DFT results

At the DFT-PBE level, tetragonal LuSi2TaO8 [I-4m2, no. 119] shows a volume of 10.9 Å³ per atom.

At the HSE06@PBE level, tetragonal ordered Al0.5Ga0.5F3 [P4/mmm, no. 123] shows a calculated Eg of 7.62 eV.

According to PET-MAD-S 1.6 (machine-learned potential), Sc2AlGaN4 [Cm] has a G_VRH of 143.0 GPa, a modulus of elasticity (Hill average) of 349.6 GPa, a highest zone-center phonon frequency of the computed cell of 705.8 cm^-1, an E_mix (ref. ScAlN2 and ScGaN2, both C2/m) of 1.978 meV per atom, a νH of 0.222 and a longitudinal wave speed cL in a polycrystal of 8.978 km s⁻¹.

At the DFT-PBEsol level, zircon-type YVO4 shows a volume of 13.1 Å³ per atom. When YVO4 (I41/amd) is measured, the volume is 13.28 Å³/atom (diffraction).

At the rev-vdW-DF2 level, the point defect Bi_Si (site 2 of 5) in monoclinic ordered Si2.5Ge0.5C2 [Cm, no. 8] (1 in 15) (remark: doubtful: it includes the strain energy of another functional's geometry) shows a ΔE_sub of 5.09 eV.

At the DFT-PBE level, hexagonal Hf3Mo2WN6 [P-62m, no. 189] shows a mean density of states in a window of roughly ±0.4 eV centred on EF of 0.481 states/eV per atom.

According to DFT-PBEsol, the neutral point defect V_O (next to 6 Mg) in monoclinic Mg2ZnO3 [C2/m, no. 12] (under -1% of biaxial strain in the (11-20) plane ({110} on the underlying cubic axes), 24-atom cell) has an average outward relaxation of the first-neighbor shell around the defect of 0.012 angstrom and a maximum host-atom displacement of 0.015 angstrom.

At the r2SCAN+SOC level, a neutral Ar interstitial in lautite (CuAsS) [Pnma] (24-atom cell, from the pure elements) (remark: doubtful: it includes the strain energy of another functional's geometry) shows an energy of formation of 3.56 eV.

According to r2SCAN+rVV10, stannite Cu2CdSnS4 has a volume of 20.9 Å³ per atom.

At the DFT-PBEsol level, the (0001) surface of Mn3Ge [P63/mmc] (6.2 Å film) (remark: doubtful) shows a surface energy γ of 1.92 J/m².

At the PBE+D3(BJ) level, a 2D sheet of trigonal ordered GaSe0.5S0.5 [P-3m1, no. 164] (4 layers) shows an ionization potential (IP) of 5.34 eV.

According to MACE-MPA-0 (machine-learned potential), CoNiB [Ima2] has a compression modulus of 246 GPa.

At the rSCAN level, a neutral Ga vacancy (site 1 of 2) in Ga2AlP3 [P3m1] (24-atom cell, from the pure elements) (remark: doubtful: it includes the strain energy of another functional's geometry) shows an energy of formation of 4.73 eV.

According to hybrid DFT (HSE06), rhombohedral Ni3Pb2S2 [R-3m, no. 166] has a calculated Eg of 0.00 eV.

At the PET-MAD-S 1.6 (machine-learned potential) level, orthorhombic ordered In0.125Ga0.125Sc0.75N [Fmm2, no. 42] shows a G_VRH of 70.66 GPa, a modulus of elasticity (Hill average) of 184.4 GPa, a highest zone-center phonon frequency of the computed cell of 635.6 cm^-1, an E_mix (ref. GaSc3N4 and InSc3N4, both Pmm2) of -2.402 meV per atom, a νH of 0.305 and a longitudinal wave speed cL in a polycrystal of 7.527 km s⁻¹.

At the r2SCAN+D3(BJ) level, the point defect In_Sn in orthorhombic ordered CaSn0.5Ge0.5 [Amm2, no. 38] (25% In) shows a mean density of states in a window of roughly ±0.4 eV centred on EF of 0.332 states/eV per atom.

According to MACE-MPA-0 (machine-learned potential), the point defect Te_S (site 3 of 4) in orthorhombic NbW3S8 [Pmm2, no. 25] (1 in 16) (remark: doubtful: it includes the strain energy of another functional's geometry) has a ΔE_sub of 1.10 eV.

According to DFT-PBE, a neutral Ga vacancy (6-fold site) in GaAlO3 [Cm] (30-atom cell) has a calculated largest energy gap near the Fermi level of 3.015 eV and a calculated ε(lowest unoccupied) − ε(highest occupied) of 0.000 eV. In the lab, GaAlO3 (alloy, R-3c) shows a band gap of 6.45 eV (film, XPS energy-loss onset).

According to PBEsol+U, the monoclinic ScCu2InO4(010) surface [C2/m, no. 12] (8.1 Å film) (remark: doubtful: it includes the strain energy of another functional's geometry) has a surface energy γ of 1.15 J/m².

According to DFT (r2SCAN), the monoclinic AgCu(001) surface [C2/m, no. 12] (12.9 Å film) has a surface energy γ of 1.18 J/m².

At the DFT-PBE level, the m-HfO2(010) surface (10.3 Å film) shows an electron affinity χ of 1.25 eV. Experiment gives HfO2 (phase not stated) an electron affinity of 2.5 eV.

According to PBE0@PBE, the tetragonal Mg2SO(110) surface [P4/mmm, no. 123] (14.6 Å film) has a calculated Eg of 5.19 eV.

At the DFT (r2SCAN) level, the L21 NbRu2Al(110) surface (4.3 Å film) shows a mean density of states in a window of roughly ±0.2 eV centred on EF of 0.694 states/eV per atom.

At the rSCAN level, trigonal MgAl2 [P-3m1, no. 164] shows a mean density of states in a window of roughly ±0.2 eV centred on EF of 0.335 states/eV per atom and a mean Fermi speed of 12.26 10⁵ m/s.

At the DFT (r2SCAN) level, B2 MgTl shows a mean density of states in a window of roughly ±0.4 eV centred on EF of 0.333 states/eV per atom.

According to DFT-PBE, monoclinic ordered CaHf0.5Zr0.5Te3 [P2_1/c, no. 14] has a formation enthalpy of -1.08 eV atom⁻¹.

At the DFT-PBEsol level, monoclinic YScInN3 [C2/m, no. 12] shows a formation enthalpy of -1.23 eV atom⁻¹.

According to DFT-PBEsol, the rhombohedral ordered Mg0.25Cd0.75Te(11-20) surface [R3m, no. 160] (9.2 Å film) has an average nearest-neighbor distance ⟨dNN⟩ of 2.758 angstrom, a film thickness (nucleus to nucleus) of 7.387 angstrom and a minimum interatomic distance of 2.741 angstrom.

According to DFT-PBEsol, the (100) surface of monoclinic InGaO3 [C2/m] (12.7 Å film) has an electron affinity χ of 4.96 eV.

According to PET-OMat-S (machine-learned potential), the neutral point defect V_S (site 2 of 3) in trigonal TiMoS3Te [P3m1, no. 156] (24-atom cell, from the pure elements) (remark: doubtful: it includes the strain energy of another functional's geometry) has an energy of formation of 1.21 eV.

At the PET-OMAD-S (machine-learned potential) level, a neutral Os vacancy in OsZr [Pm-3m] (32-atom cell, Zr-rich) shows an energy of formation of 0.56 eV.

According to HSEsol, monoclinic HfSSe [P2_1/m, no. 11] has a calculated Eg of 1.13 eV.